Na2HCl [R-3m] (-0.5% biaxial strain in the (10-10) plane) was studied in DFT (PBE), where its unit-cell parameter a equals 3.782 angstrom, its unit-cell edge length c equals 18.41 angstrom, its volumetric mass density equals 1.809 g/cm^3, its mean nearest-neighbour (NN) spacing equals 2.610 angstrom, its shortest center-to-vertex distance in the Na coordination polyhedron equals 2.557 angstrom and its first-shell Na bond distance (max.) equals 2.772 angstrom. A sheet of WTe2 (+1.6% uniaxial strain in its plane, at right angles to a shortest lattice vector) was studied in CHGNet 0.3.0 (machine-learned potential), where its frequency of the lowest Γ-point optical mode (negative values denote imaginary frequencies) equals 83.01 cm-1. MnBi2P2I2 [R-3m] was studied in DFT-LDA, where its volume equals 26 Å^3/atom. Within DFT (PBE), ordered In0.6Al0.4As0.4Sb0.6 [#44] is found to have a first-shell In bond distance (max.) of 2.833 angstrom. Within DFT (PBEsol), BaI2 [Pnma] is found to have a volume of 40 Å^3/atom. As measured, BaI2 (Pnma) has a volume of 42.18 Å³/atom (diffraction). Within DFT (PBE), Ni2GaBi [Pmn21] (-0.75% uniaxial strain along [001]) is found to have a volume of 16 Å^3/atom. CsRbGeI6 [#216] was studied in DFT (PBEsol) (remark: without LO-TO splitting), where its highest-frequency Γ mode without LO–TO splitting equals 160 cm-1. indium oxyfluoride (InOF) [#70] ([100], [010] shear strain component = +6.75%) was studied in DFT (PBE), where its calculated band-gap energy equals 1.4 eV.